First-principles data

FeNbO4 in Pnc2 by HSE06 -> calculated minimum direct band gap 3.67 eV [experimental value: FeNbO4 (alloy, Pbcn): band gap = 2.08 eV (photoelectrochemical spectral response)]